First-principles data

compound & space group & functional & volume [Å³ per atom] & experiment \\
\hline
Co2 Ga1 N1 Sr1 & Cmcm & DFT-r2SCAN & 15 & - \\
Co1 Nb6 Sn2 & P$\bar{6}$2m & DFT-r2SCAN & 18 & - \\
Ba2Ge & Pnma & DFT-r2SCAN & 39 & volume = 38.42 Å³/atom (diffraction) \\
K2NaUCl6 & P21/c & r²SCAN+U & 30 & - \\